First-principles data

GaBr2I (C2/m, no. 12), under 2 GPa pressure by r2SCAN+D3(BJ) (remark: doubtful) -> directionally averaged hole effective mass (harmonic mean) 2.015 m_0
RbLiMoO4 (P31c, no. 159), keeping the RbLiCrO4 lattice by HSE06 hybrid DFT -> calculated direct band gap 6.311 eV
Ti3C2N (Immm, no. 71) by OFR2 -> volume 9.8 A^3/atom
LaPtSn2 (P21/m, no. 11) by r2SCAN meta-GGA -> average DOS within approximately ±0.2 eV of the Fermi level 0.337 states/eV per atom
SiH4 (C2/c), at 2 GPa by r2SCAN-L -> conduction-band effective mass 0.58 m_0
Ba2SrSn2O7 (I4/mmm, no. 139), under 5 GPa pressure by HSE06 hybrid DFT -> conduction-band effective mass 0.36 m_0
MgAg5Al4 (P4/mmm, no. 123), keeping the MgPd5Al4 lattice by HSE12s -> calculated Eg 0.00 eV
cubic Laves phase YCo2 (Fd-3m, no. 227) by PET-OMat-S (machine-learned potential) (remark: without LO-TO splitting) -> highest-frequency Γ mode without LO–TO splitting 238 cm-1
L12 Fe3Ge, [001] axis strained uniaxially by -2% by GGA-PBEsol -> net magnetic moment μ 1.56 Bohr magnetons per atom [experiment: unstrained Fe3Ge (cubic, Pm-3m): saturation moment per atom = 1.65 μB]
Sc2Pt3Pd3 (Pmmm, no. 47) by GGA-PBEsol -> average DOS within approximately ±0.2 eV of the Fermi level 0.807 states/eV per atom
VFe5S8 (Pm, no. 6), -0.8% equibiaxial strain in (001) by r2SCAN meta-GGA -> cell parameter a 8.644 Å, unit cell dimension b 3.192 Å, unit cell dimension c 8.817 Å, calculated density 4.530 g/cm^3, mean nearest-neighbour (NN) spacing 2.196 Å, shortest center-to-vertex distance in the S coordination polyhedron 2.123 Å
KInS2 (Pna21, no. 33), -1% equibiaxial strain in (100) by HSE06 hybrid DFT -> calculated Eg 3.21 eV
LaYBi2 (P4/mmm, no. 123) by GGA-PBEsol -> calculated density 8.148 g/cm^3, mean nearest-neighbour (NN) spacing 3.200 Å, cell parameter a 4.534 Å, unit cell dimension c 6.401 Å, average La-site bond length (6 nearest neighbors) 3.204 Å
Sr2TaO4 (I4/mmm) by r2SCAN meta-GGA -> cell parameter a 4.024 Å, unit cell dimension c 12.65 Å, calculated density 6.811 g/cm^3, mean nearest-neighbour (NN) spacing 2.142 Å, shortest center-to-vertex distance in the O coordination polyhedron 2.012 Å, largest O–ligand distance in the first coordination shell 2.051 Å
Na5BiO5 (C2/m, no. 12) by AM05 (remark: doubtful: it includes the strain energy of another functional's geometry) -> E_f -1.34 eV per atom
Pb4SnS5 (R-3m, no. 166) by HSE06 hybrid DFT -> E_f -0.51 eV per atom
trirutile ZnTa2O6, +1.5% equibiaxial strain in (100) by MACE-MPA-0 (machine-learned potential) -> E(ε) − E(0) 4.599 meV atom⁻¹, average of the two in-plane principal stresses (tension taken as positive) 4.126 GPa
C9H9NO2 (P-1), -1.2% biaxial strain in the (001) plane by r2SCAN+D3(BJ) (remark: doubtful) -> directionally averaged hole effective mass (harmonic mean) 7.251 m_0
BaAl2ZrO6 (R32, no. 155), under 3 GPa pressure by r2SCAN meta-GGA -> volume 10.7 A^3/atom
Cd6ZnS2Se5 (R3m) by GGA-PBEsol -> directionally averaged hole effective mass (harmonic mean) 0.192 m_0
Mg4Nb4FeRu3Ni4 (P-43m, no. 215) by SG4 -> average DOS within approximately ±0.4 eV of the Fermi level 0.770 states/eV per atom
Ba4CaTe5 (R-3m, no. 166), +1.5% equibiaxial strain in (0001) by HSE06 hybrid DFT -> volume 41.9 A^3/atom
Ni3Ag7 (C2/m) by PBEsol+DMFT -> largest long-lived d-shell local moment in the paramagnetic state 0.476 Bohr magnetons, largest instantaneous d-shell moment m_inst 0.999 Bohr magnetons, quasiparticle mass enhancement 2.420
NaCl-type HgSe by DFT-LDA -> volume 22.3 A^3/atom [experiment: HgSe (F-43m): volume = 28.07 Å³/atom (diffraction)]